DFT results

Crystal  Symmetry  experimental value  Functional  Remark  Formation energy from the elements [eV per atom]
BaSi6  Cmcm, no. 63  -  PBE  doubtful: it includes the strain energy of another functional's geometry  -0.1
CaCl2  Fm-3m  CaCl2 (Pnnm): formation enthalpy = -795.8 kJ/mol, or -2.749 eV/atom  r2SCAN  doubtful: it includes the strain energy of another functional's geometry  -2.7
Pb5S4Te  C2/m, no. 12  -  PET-OMat-S (machine-learned potential)  -  -0.5
AlN8Sc6Ti  Fm-3m, no. 225  -  LDA  doubtful: it includes the strain energy of another functional's geometry  -2.1
Ge2Pd3PtSi2  Pm, no. 6  -  PBEsol  -  -0.6
AlAs4GaIn2  P-42m, no. 111  -  PET-OMAD-S+D3(BJ) (machine-learned potential)  -  -0.2
CrB-type CaSi  -  formation enthalpy = -99.21 kJ/mol (powder, 298 K, Knudsen effusion mass spectrometry and microbalance)  PBEsol  -  -0.6
AlCuInMn  P4mm, no. 99  -  PBE  -  0.0